[TASK] Be₂PH (space group Pm): calculated E_g^dir − E_g (TASK) = 0.02 eV
[r²SCAN] FeRuSi₄ (iron ruthenium silicide) (space group Cmce), (101) face, non-spin-polarized: E_surf = 1.76 J m⁻²
[r²SCAN] HfTeO₅ (space group C2/c): shear elastic modulus = 114 GPa, elastic modulus = 290 GPa
[r2SCAN+rVV10] Cd₂PI (space group Pna2₁), temperature: 300: highest principal lattice thermal conductivity (LTC) at room temperature from an r2SCAN phonon BTE calculation = 0.63 W/(m K), directionally averaged lattice thermal conductivity κ_l at room temperature for a monoisotopic composition (Peierls–Boltzmann equation, r2SCAN) = 0.58 W/(m K), 4ph scattering rate Γ_4ph normalised by the total rate for heat-carrying modes at room temperature (BTE with r2SCAN force constants) = 28.0 %, κ-weighted median phonon MFP (r2SCAN, BTE, 300 K) = 9.2 nm, r2SCAN phonon thermal conductivity in the a direction at room temperature from Boltzmann transport theory = 0.49 W/(m K), phonon thermal conductivity along b at room temperature from r²SCAN Boltzmann transport calculations = 0.60 W/(m K)
[r²SCAN] (100) Ga₃N₂O₂F₁₁ surface (space group C2/c): IP = 7.97 eV
[r2SCAN+rVV10] TlAgTe (thallium silver telluride) (space group Pnma): ΔH_f = -0.24 eV/atom [experimental value: formation enthalpy -63.59 kJ/mol (298 K, EMF)]
[r²SCAN] Co₂Sn₃Se₃ (cobalt tin selenide) (space group R3̄), (011̄2) face, non-spin-polarized (remark: may be polar): E_surf = 0.98 J m⁻²
[r2SCAN+rVV10] Cs2GeTe3 (space group C2/m), (11-2) surface: E_surf = 0.23 J m⁻²